Computed values

Within rev-vdW-DF2, CaCuGeH (P4/nmm, tetragonal) (remark: doubtful: it includes the strain energy of another functional's geometry) is found to have a formation energy per atom of -0.43 eV atom⁻¹. NaHClBr (Cm, monoclinic) was studied in r2SCAN+D3(BJ) (remark: without LO-TO splitting), where its highest optical phonon frequency at Γ equals 1249 cm-1. MoPt₅ (Cmmm, orthorhombic) was studied in SOGGA11, where its atomic volume equals 15.2 Å³/atom. Within LDA, NaPbIrH6 (P3m1) is found to have a bulk elastic modulus of 28 GPa. MgWN₂ (P6₃mc, hexagonal) was studied in GGA-PBEsol, where its calculated bandgap equals 0.00 eV. Within GGA-PBEsol, CdZn₄O₅ (I4/mmm, tetragonal) is found to have an atomic volume of 10.5 Å³/atom. AuGaSnS₄ (I4̄, tetragonal) (in the AgGaSnS₄ lattice) was studied in GGA-PBEsol, where its lowest zone-center optical phonon frequency (negative if imaginary) equals 24.34 cm-1. YGaGe2 (P4/mmm) was studied in GGA-PBEsol, where its formation energy per atom equals -0.53 eV atom⁻¹. LiTi₂Ir₃ (P4/mmm, tetragonal) was studied in SevenNet-l3i5 (machine-learned potential), where its stiffness matrix element C44 equals 83.81 GPa and its polycrystalline Poisson's ratio ν (Hill average) equals 0.383. beta-SnTe (-0.75% axial strain in the [001] direction) was studied in vdW-DF3-opt1, where its calculated bandgap equals 0.00 eV. Experimentally, unstrained SnTe (rock salt, Fm-3m) has a band gap of 0.18 eV. ZrMn₂B₄ (Imm2, orthorhombic) was studied in MACE-MPA-0 (machine-learned potential) (remark: doubtful: it relaxed to a cell whose proportions differ from the given one's by over 8%), where its transverse sound velocity v_t of the polycrystalline aggregate equals 4.726 km s⁻¹ and its θ_D from elastic constants equals 746.5 K. Within GGA-PBEsol, K₃TaS₂Se₂ (Fmm2, orthorhombic) is found to have an effective mass of electrons of 1.13 m0. YTiInGa (F4̄3m, cubic) was studied in SOGGA (remark: not the ground state), where its atomic volume equals 20.2 Å³/atom. Within GFN1-xTB (tight binding), Ga₅PAs₄ (I4̄, tetragonal) is found to have a bulk elastic modulus of 59 GPa. CdAlSiN3 (P21) (-1.5% biaxial strain in the (100) plane) was studied in SevenNet-0 (machine-learned potential), where its E_strain equals 5.377 meV atom⁻¹ and its mean in-plane stress (negative in compression) equals -4.971 GPa. Within r²SCAN, Nb₄Rh₄Ga₂BiSb (I4̄, tetragonal) is found to have a formation energy per atom of -0.52 eV atom⁻¹. BaAl₂Se₄ (Ama2, orthorhombic) was studied in LDA (remark: doubtful: it includes the strain energy of another functional's geometry), where its formation energy per atom equals -1.18 eV atom⁻¹. LaRuGeSi₂ (Fmm2, orthorhombic) was studied in rev-vdW-DF2, where its DOS within ~0.4 eV of E_F equals 0.387 states/eV per atom. AlInN₂ (Pmc2₁, orthorhombic) was studied in HSE, where its calculated bandgap equals 2.52 eV. When Al0.5In0.5N (alloy, wurtzite, P63mc) is measured, the optical gap is 2.56 eV (film, sputtered on sapphire, degenerate n-type 10^20-10^21 cm-3, Burstein-Moss shifted). TaPt8 (I4/mmm) (+0.8% uniaxial strain along [100]) was studied in r²SCAN, where its unit-cell parameter c equals 3.912 Å, its crystallographic density D_x equals 20.80 g/cm^3, its mean nearest-neighbour (NN) spacing equals 2.748 Å, its minimum first-shell distance around Pt equals 2.723 Å, its longest center-to-vertex distance in the Pt coordination polyhedron equals 2.890 Å and its mean lateral strain ε_lat equals -0.284 %. Within PET-OMAD-S (machine-learned potential), In₂Sc₃P₅ (C2/m, monoclinic) is found to have a formation energy per atom of -0.84 eV atom⁻¹. Within EAM (force field), MgZrCo4 (F-43m) (remark: without LO-TO splitting) is found to have a highest optical phonon frequency at Γ of 362 cm-1. Zn₃S₂Se (P4̄m2, tetragonal) was studied in MVS, where its calculated lowest direct bandgap equals 3.024 eV. Within GGA-PBEsol, BaSr₃I₄Br₄ (Pm, monoclinic) is found to have a harmonic mean of the directional hole effective masses of 0.795 m0, an isotropic shear modulus μ (Hill approximation) of 13.87 GPa, a VRH Young's modulus of 36.23 GPa, a maximum phonon frequency at Γ (simulation cell) of 132.5 cm-1, an alloy formation enthalpy from the Pnma parent compounds BaIBr and SrIBr of 3.321 meV atom⁻¹ and a polycrystalline Poisson's ratio ν (Hill average) of 0.306. Within HISS+SOC, Zr₄CO₃ (Pm3̄m, cubic) is found to have an atomic volume of 12.0 Å³/atom. Within GAM, RuAl₂ (I4/mmm, tetragonal) is found to have a calculated bandgap of 0.00 eV. When RuAl2 (Fddd) is measured, the band gap is 0.3 eV (polycrystal, 95% dense, Arrhenius fit of resistivity above 500 K). Na₂MgHgF₆ (R3, rhombohedral) (-0.5% axial strain in the [11̄00] direction) was studied in GGA-PBEsol, where its E_strain equals 0.059 meV atom⁻¹ and its axial stress under uniaxial loading (tensile positive) equals -0.283 GPa. Within HSE, HfV₂C₂ (Immm, orthorhombic) is found to have an atomic volume of 11.9 Å³/atom. InGa₄P₂As₃ (R3m, rhombohedral) (+2.4% (0001) biaxial strain) was studied in HSE, where its calculated lowest direct bandgap equals 1.042 eV, its E_strain equals 13.24 meV atom⁻¹ and its mean in-plane stress (negative in compression) equals 3.695 GPa. Within r²SCAN, Pt₃Cu₅ (R3̄m, rhombohedral) (remark: doubtful: two programs disagree under PBEsol) is found to have a crystallographic density D_x of 14.23 g/cm^3. Pt₂Cu₂AsPS₄ (Cm, monoclinic) was studied in HSE (remark: doubtful), where its calculated bandgap equals 0.70 eV. Within HSE06+D3(BJ), Cu₂HOCl (P4mm, tetragonal) is found to have an effective mass of electrons of 0.38 m0.